[RPBE] AuBaBi in P63/mmc: volume = 35.1 Å³ per atom [experiment: volume = 31.84 Å³/atom (diffraction)]
[optB88-vdW] OSZr2 in P-6m2: volume = 15.1 Å³ per atom
[PBEsol] BrCd2ClH2O2 in P3m1, 1 + 1 superlattice: volume = 15.4 Å³ per atom
[r2SCAN] tin antimonide (SnSb) in P6/mmm, 3 + 3 superlattice: volume = 28.1 Å³ per atom [experiment: SnSb (Fm-3m): volume = 28.79 Å³/atom (diffraction)]